First-principles data

When a (110)-oriented orthorhombic magnesium zinc tin oxide MgZnSnO4 surface (Imma) is calculated with r²SCAN, the surface energy is 1.27 J/m².
When monoclinic NaSbBr4 (P2/c) is calculated with r2SCAN+rVV10, the volume is 32.5 Å³ per atom.
When a Hf substitutional (Hf_Ge) in alpha-Ge is calculated with the study of a defect (r2SCAN, against HSE06's band edges), the defect's formation energy in mid-gap, under the growth that favours it is 3.49 eV.
We ran r²SCAN on a (112)-oriented tetragonal hafnium copper germanide HfCuGe2 surface (P4/nmm) and found that its adsorption energy of whole CO2 in r2SCAN is -0.83 eV.
We ran r²SCAN on a (100)-oriented monoclinic Ti3GeO8 surface (P2/m) and found that its surface energy is 0.94 J/m².
When a (301)-oriented tetragonal intermetallic Cu8Au surface (I4/mmm) is calculated with r²SCAN (remark: on (301), O next to Cu, H to Au and Cu), the barrier to splitting adsorbed H2O in r2SCAN is 1.07 eV, the barrier to splitting gaseous H2O in r2SCAN is 0.70 eV, the energy of H2O's fragments side by side in r2SCAN is -0.27 eV and the transition-state energy for splitting H2O in r2SCAN is 0.698 eV.
When orthorhombic NaLa(CO3)2 (Pmc21) is calculated with r²SCAN, the bulk modulus is 76 GPa.
When rhombohedral intermetallic PdPt2Bi2 (R-3m) is calculated with r²SCAN, the density is 14.21 g/cm³, the energy above competing phases is 14 meV/atom, the cohesive energy is 4.24 eV/atom and the states at Fermi level is 0.38 per eV per atom.
When a vanadium atom occupying a Ti lattice site in LN-type ZnTiO3 is calculated with the study of a defect (r2SCAN, against HSE06's band edges), the defect's formation energy in mid-gap, under the growth that favours it is -0.06 eV.
In experiments on SrMnO3 (4H hexagonal perovskite, P63/mmc), the band gap is 2.5 eV (film, UV-Vis transmission). We ran r2SCAN+U+rVV10 on alpha-SrMnO3 (P63/mmc) and found that its theoretical band gap is 2.35 eV.
We ran r²SCAN on a (001)-oriented tetragonal gadolinium ruthenium tin antimonide GdRu4Sn4Sb2 surface (I-42m) and found that its work function is 4.80 eV.
We ran RPBE on a (110)-oriented Heusler Co2FeSn surface (slab: large) and found that its adsorption energy of OH by RPBE is -0.26 eV, its adsorption energy of CO by RPBE is -1.58 eV and its adsorption energy of OH less that of CO by RPBE is 1.33 eV.
We ran r2SCAN+rVV10 on tetragonal Nb9O21(AsO4) (I-4) and found that its formation energy is -2.77 eV per atom.
When an Al interstitial (Al_i) in monoclinic Mg2Ge2As3P (C2) is calculated with the study of a defect (r2SCAN, against HSE06's band edges), the defect's formation energy in mid-gap, under the growth that favours it is 3.53 eV and the interstitial's formation energy in mid-gap, from its element is 2.23 eV.
When Gd3InN (Pm-3m) is calculated with r²SCAN, the formation energy is -1.08 eV per atom.
When Sc3MgCd4 (Im-3m) is calculated with r²SCAN, the volume is 21.5 Å³ per atom.
We ran r²SCAN on the (11-22) surface of Y5Ga3 (P63/mcm) and found that its work function is 3.32 eV.
We ran r²SCAN on MnIr2 (C2/m) and found that its magnetic moment is 0.00 μB per atom.
When monoclinic nickel manganese oxide Ni2Mn3O8 (C2/m) is calculated with r2SCAN+U, at 300 K with vibrations, the volume at 300 K with vibrations by r2SCAN+U is 10.08 Å³ per atom.
When a (201)-oriented tetragonal calcium boride CaB4 surface (P4/mbm) is calculated with LDA, the surface energy is 2.08 J/m².
We ran r2SCANh on Sr2Sn3O8 (P63mc) and found that its theoretical least direct gap is 3.58 eV, its theoretical band gap with spin-orbit coupling is 3.49 eV, its density is 5.48 g/cm³ and its energy above competing phases is 132 meV/atom.
When monoclinic intermetallic In5Bi2 (C2/m) is calculated with r²SCAN, the formation energy is 0.04 eV per atom.
When triclinic Cd3Mo(H2PO3)8·4H2O (P1) is calculated with r2SCAN+rVV10, the formation energy is -1.43 eV per atom.
We ran r²SCAN on rhombohedral intermetallic Cs5AuBi2 (R-3m) and found that its volume is 48.0 Å³ per atom.
When trigonal Ta3SeI3Br4 (P3m1) is calculated with r²SCAN, the electronic permittivity by r2SCAN is 6.99.
We ran the study of doping limits (r2SCAN, against HSE06's band edges) on orthorhombic ZnGeN2 (Pna21) and found that its p-type doping limit above the valence-band top is 1.23 eV and its n-type doping limit below the conduction-band bottom is -0.02 eV.
When orthorhombic thorium hafnium nitride ThHf2N4 (Cmcm) is calculated with r²SCAN, the magnetic moment is 0.00 μB per atom.
When rhombohedral lutetium scandium nitride LuScN2 (R-3m) is calculated with PBE0, the magnetic moment is 0.00 μB per atom.
We ran r²SCAN on a (110)-oriented tetragonal copper cadmium oxide Cu2CdO4 surface (I41/a) and found that its surface energy is 1.39 J/m².
As measured, BaS (Fm-3m) has a smallest direct gap of 3.94 eV (NaCl structure, 2 K, at X) and a band gap of 3.78 eV (rock salt, indirect). When rock-salt BaS (Fm-3m) is calculated with HSE, the theoretical least direct gap is 3.28 eV and the theoretical band gap with spin-orbit coupling is 3.09 eV.
When monoclinic VTcOF5·4H2O (P21) is calculated with r2SCAN+U+rVV10, the energy of the cheapest swap of two unlike atoms is 0.22 eV.
When tetragonal intermetallic CrNi31 (I4/mmm) is calculated with r²SCAN, the formation energy is 0.01 eV per atom.